Mn2Ir (Cmcm), (131) surface / r2SCAN meta-GGA (remark: on (131), with the saddle 0.03 eV below the gas) / barrier to splitting gaseous H2O in r2SCAN 0.00 eV
NdVO4 (I41/amd) / r²SCAN+rVV10 / volume 14.4 Å³ per atom [lab value: volume = 14.39 Å³/atom (diffraction)]